DFT results

formula & symmetry & system & method & result & experiment \\
\hline
Au2S & Pn-3m & - & PBEsol & hole conductivity effective mass (directional harmonic mean) 0.404 m_e & - \\
CsCl-type AlRu & - & - & PBEsol & stiffness matrix element C44 136.9 GPa; direction-averaged ω$_p$ 7.869 eV; product of resistivity and electron mean free path, averaged over directions 5.561 10⁻¹⁶ Ω m²; VRH Poisson's ratio 0.277; polycrystalline P-wave velocity 6.813 km/s; transverse acoustic velocity v$_T$ in polycrystalline form 3.783 km/s & Poisson's ratio = 0.28 (polycrystal, experimental column of Table 8) \\
B2 NiAl & - & - & PET-OMAD-S (machine-learned potential) & G$_{VRH}$ 61.54 GPa; Young's modulus (Voigt–Reuss–Hill average) 163.1 GPa; stiffness matrix element C11 187.7 GPa; stiffness matrix element C12 139.6 GPa; stiffness matrix element C44 113.2 GPa; max. Γ phonon freq. (computed cell) 349.7 cm-1 & shear modulus = 71.5 GPa (polycrystal, 295 K), Young's modulus = 206 GPa (B2), C11 = 199 GPa, C12 = 143.2 GPa (B2), C44 = 112 GPa (B2, single crystal, 298 K) \\
C15 ZrMo$_2$ & - & at 2.5 GPa & vdW-DF-C09 & density of states within about 0.2 eV of the Fermi energy 0.545 states/eV per atom & - \\
K$_2$Te & Fm$\bar{3}$m & - & PBEsol & VRH Poisson's ratio 0.290; polycrystalline P-wave velocity 3.032 km/s; transverse acoustic velocity v$_T$ in polycrystalline form 1.649 km/s; θ$_D$ from the mean sound velocity 154.8 K & - \\
zinc-blende ZnS & F-43m & -1.2% biaxial strain in the (001) plane & Stillinger-Weber (force field) & E$_{strain}$ 1.708 meV atom⁻¹; mean in-plane stress σ$_∥$ (positive = tensile) -1.220 GPa & - \\
NaCl-type NaI & - & - & PET-OMAD-S (machine-learned potential) & volume 32.9 Å³ per atom & volume = 33.90 Å³/atom (diffraction) \\
Os2Al3 & I4/mmm & - & PBEsol & ρλ along the c-axis 37.16 10⁻¹⁶ Ω m² & - \\
W$_2$RuPt & Pmm2 & - & PBE & formation enthalpy -0.11 eV atom⁻¹ & - \\
KTaO3 & Pm-3m & +2.4% biaxial strain in the (001) plane, other dimensions held & PBE & E$_{strain}$ 20.43 meV atom⁻¹; mean in-plane stress σ$_∥$ (positive = tensile) 10.14 GPa & - \\
rock-salt ScN & Fm-3m & - & PBEsol & theoretical density 4.396 g/cm^3; mean distance to the closest neighbouring atom 2.233 Å; cell parameter a 4.466 Å; ⟨d⟩ from the Sc site to its 6 NNs 2.233 Å & density = 4.21 g/cm³ (B1), a = 4.498 Å (powder X-ray diffraction) \\
LiC & Immm & at 4 GPa & PBEsol & frequency of the lowest Γ-point optical mode (negative values denote imaginary frequencies) 306.2 cm-1 & - \\